When RbLuSe2 in R-3m is calculated with r²SCAN+rVV10, the theoretical density is 6.01 g/cm³, the energy above the lowest-energy combination of other phases is -187 meV atom⁻¹ and the cohesive energy E_c is 4.68 eV/atom.
When CsTiCl₄ in Amm2, No. 38 is calculated with r²SCAN+U+rVV10, the formation enthalpy is -2.03 eV/atom.
When Mn₄SiTe₂ in I4/mmm, No. 139 is calculated with r²SCAN+rVV10, the theoretical density is 5.18 g/cm³, the energy above the lowest-energy combination of other phases is 113 meV atom⁻¹ and the cohesive energy E_c is 3.75 eV/atom.
We ran r2SCAN on Ti2PbBi in P-6m2 and found that its theoretical density is 9.03 g/cm³, its cohesive energy E_c is 3.77 eV/atom and its density of states at the Fermi level is 0.755 per eV per atom.
When potassium ferrite in Pna2₁, No. 33 is calculated with r²SCAN+U, the energy by which FM order is favored over the best competing order is -315 meV per magnetic atom.
When KSb(BO₃)₂ in R3̄, No. 148 is calculated with r2SCAN, the total magnetic moment per atom is 0.00 μ_B/atom.
We ran PBE on B₄O₅S in C2, No. 5 and found that its theoretical density is 0.96 g/cm³, its energy above the lowest-energy combination of other phases is 10 meV atom⁻¹ and its cohesive energy E_c is 6.40 eV/atom.
When FePd2Au in P4/mmm is calculated with r2SCAN, the formation enthalpy is -0.16 eV/atom.
We ran r2SCAN on Y2Co3Al in R32 and found that its theoretical density is 6.28 g/cm³, its energy above the lowest-energy combination of other phases is 56 meV atom⁻¹, its cohesive energy E_c is 4.54 eV/atom and its density of states at the Fermi level is 0.72 per eV per atom.
When zirconium monoiodide in P4/nmm, No. 129 is calculated with rev-vdW-DF2, the formation enthalpy is -0.40 eV/atom.
When Li₂CoGeO₄ in Pc, No. 7 is calculated with r2SCAN, the current spin polarization P (maximized over direction) is 0.0 %, the largest altermagnetic band splitting is 0.00 eV, the avg. altermagnetic splitting ΔE_avg is 0.000 eV and the energy of the lowest non-altermagnetic order relative to the lowest altermagnetic order is -4.0 meV per magnetic atom.
When NaBi₃O₄Cl₂ in Amm2, No. 38 is calculated with r2SCAN, the formation enthalpy is -1.52 eV/atom.
When WIrB in Pnma, No. 62 is calculated with PBE, the total magnetic moment per atom is 0.00 μ_B/atom.
We ran r2SCAN on LiOsWO₆ in R3, No. 146 and found that its theoretical density is 7.91 g/cm³, its energy above the lowest-energy combination of other phases is 38 meV atom⁻¹, its cohesive energy E_c is 5.69 eV/atom and its density of states at the Fermi level is 0.15 per eV per atom.
We ran PBE on YInS₂ in R3̄m, No. 166 and found that its theoretical density is 4.28 g/cm³, its energy above the lowest-energy combination of other phases is 27 meV atom⁻¹ and its cohesive energy E_c is 4.59 eV/atom.
When hafnium titanate in P2/c, No. 13 is calculated with PBE, the volume per atom is 11.4 Å^3/atom.
We ran r²SCAN+U on KCoO₂ in P4/nmm, No. 129 and found that its maximum magnetic moment on an individual atom is 2.68 Bohr magnetons, its magnetization is 0.00 T and its energy by which FM order is favored over the best competing order is -125 meV per magnetic atom.
When Li₅EuPb₂ in P4/mmm, No. 123 is calculated with r2SCAN, the shear modulus of elasticity is 24 GPa and the Young's modulus of elasticity is 57 GPa.
Experimentally, NaGaGe2O6 (C2/c) has a volume of 11.46 Å³/atom (293 K, diffraction). We ran r²SCAN+rVV10 on NaGaGe₂O₆ pyroxene and found that its volume per atom is 11.2 Å^3/atom.
When K2Pt2In in P4/mbm is calculated with r2SCAN, the total magnetic moment per atom is 0.00 μ_B/atom.
We ran vdW-DF3-opt2 on K3Sn2HO3 in P-3m1 and found that its computed energy band gap is 1.87 eV.
We ran r2SCAN on Ba2PbFeO6 in I4mm and found that its volume per atom is 14.2 Å^3/atom.
When Rb₃Ni₃PtO₈ in C2/m, No. 12 is calculated with r²SCAN+U (remark: the magnetic order is undecided), the maximum magnetic moment on an individual atom is 1.19 Bohr magnetons, the magnetization is 0.17 T, the magnitude of the spin polarisation of the Fermi-level density of states is 100 % and the energy by which FM order is favored over the best competing order is 1 meV per magnetic atom.
When Mg0.5Zn0.5Fe2O4 (alloy, Fd-3m) is measured, the saturation magnetisation is 0.35 T (ceramic). We ran r²SCAN+U on MgZnFe4O8 in R3m and found that its maximum magnetic moment on an individual atom is 3.96 Bohr magnetons, its magnetization is 0.78 T and its energy by which FM order is favored over the best competing order is -132 meV per magnetic atom.
We ran PBEsol on Ba4Cu3ReO12 in R-3m and found that its volume per atom is 13.1 Å^3/atom.
When Tl₂CdSnSe₄ in I4̄2m, No. 121 is calculated with DD-r²SCANH with spin-orbit coupling, the difference between the lowest direct and fundamental band gaps (E_dir − E_g) in DD-r2SCANH is 0.00 eV.
Experiment gives CaGa2Se4 (BaIn2Se4 type, Fddd) a density of 4.68 g/cm³ (directly measured density). We ran r²SCAN+rVV10 on calcium selenogallate in Cccm, No. 66 and found that its theoretical density is 4.72 g/cm³, its energy above the lowest-energy combination of other phases is 10 meV atom⁻¹ and its cohesive energy E_c is 3.89 eV/atom.
When Ta₂WMo₃P₂ in C2, No. 5 is calculated with PBEsol, the total magnetic moment per atom is 0.00 μ_B/atom.
Experiment gives VO(PO4) (phase not stated) a formation enthalpy of -1658.5 kJ/mol (298 K). We ran r²SCAN+rVV10 on αII-vanadyl phosphate and found that its formation enthalpy is -2.48 eV/atom.
When PbSnMo2S6 in Pc is calculated with r²SCAN+rVV10, the shear modulus of elasticity is 19 GPa and the Young's modulus of elasticity is 51 GPa.
We ran r2SCAN on Be2GaAsTe2 in P3m1 and found that its formation enthalpy is -0.45 eV/atom.
We ran r2SCAN on CaNiF₆ in R3̄, No. 148 and found that its theoretical density is 3.46 g/cm³, its energy above the lowest-energy combination of other phases is -95 meV atom⁻¹ and its cohesive energy E_c is 4.18 eV/atom.